1. AlVC2 (space group P3m1), under +2% of biaxial strain in the (0001) plane (on the ordered crystal's own axes): PBE DOS within ~0.4 eV of EF 0.351 states/eV per atom
2. ordered W0.5Mo0.5S2 (space group Pmmn, orthorhombic), free-standing 2D crystal, 2 ML: LDA CBM depth below vacuum 4.31 eV
3. AlBN2 (space group Pmc21, orthorhombic): r2SCAN theoretical largest energy gap near the Fermi level 4.748 eV, theoretical gap between the highest occupied and lowest unoccupied levels 4.748 eV
4. LiAg3O2 (space group Ibam), neutral O interstitial, 24-atom cell, from the pure elements: PBE formation enthalpy 1.25 eV
5. rutile TiO2, (001) face, 4.5 Å thick film: PBE CBM depth below vacuum 4.04 eV [observed: TiO2 (rutile, P42/mnm): electron affinity = 4 eV]
6. baddeleyite-type HfO2: PBE volume 11.7 Å^3/atom [observed: volume = 11.53 Å³/atom (diffraction)]
7. CrCo2Si (space group Fm-3m, cubic): optB88-vdW magnetic moment per atom 1.00 μB/atom
8. YSc2InGa2N6 (space group Cm, monoclinic): PET-OMat-S (machine-learned potential) G_VRH 75.70 GPa, Young's modulus E in the Hill approximation 194.7 GPa, largest normal-mode wavenumber at the simulation cell's Brillouin-zone center 635.5 cm-1, Poisson's ratio νH in the Hill approximation 0.286, polycrystalline longitudinal elastic wave velocity vl 6.475 km s⁻¹, polycrystalline transverse sound velocity 3.546 km s⁻¹